compound	space group	method	atomic volume [Å³ per atom]	measured
Ca6Pd2Au	Immm, orthorhombic	DFT-r2SCAN	28.4	-
Au2CuGa	Fm-3m, cubic	DFT-r2SCAN	15.4	-
RbUOBr4	C2/m, monoclinic	r2SCAN+rVV10	30.6	-
LiEuGe2	Pnma	DFT-r2SCAN	21.5	volume = 22.07 Å³/atom (200 K, diffraction)
Ru2Rh3Pt4	C2/m	DFT-r2SCAN	14.4	-
double perovskite La2CuIrO6	P-1, triclinic	DFT-r2SCAN	12.6	-
Y5Pd2Al4	Pbam, orthorhombic	DFT-r2SCAN	22.5	-
Ca2AlRuO6	C2/m	DFT-r2SCAN	10.7	-
Y2Rh6SiB	Fm-3m	DFT-r2SCAN	15.9	-
MnNb2Te4	C2/m, monoclinic	DFT-r2SCAN	25.0	-
Ti3NSe	Cmcm, orthorhombic	DFT-r2SCAN	13.4	-
Fe4Co3	R-3m, rhombohedral	DFT-r2SCAN	11.4	-
AgZn4Ga	F-43m, cubic	DFT-r2SCAN	15.5	-
Na3Al2(PO4)2F3	Cmc21, orthorhombic	DFT-r2SCAN	11.1	-
CaMgGe	P4/nmm	DFT-r2SCAN	23.6	-
CrHBr4	C2/c, monoclinic	r2SCAN+U+rVV10	28.0	-
TaPt4Be3	P4/mmm, tetragonal	DFT-r2SCAN	12.5	-
Ru4Al13	C2/m, monoclinic	DFT-r2SCAN	15.3	-
CsBa2Co2F11	I-4m2, tetragonal	r2SCAN+U	17.1	-
Ca3PdIn3Ge2	P-62m	DFT-r2SCAN	23.0	-
Sr2LaFe2O7	I4/mmm, tetragonal	r2SCAN+U	12.7	-
La2AgC2	C2/c, monoclinic	DFT-r2SCAN	22.2	-
CsHgScBr6	P312, trigonal	r2SCAN+rVV10	38.3	-
LaAgZnGe2	I-4m2, tetragonal	DFT-r2SCAN	20.4	-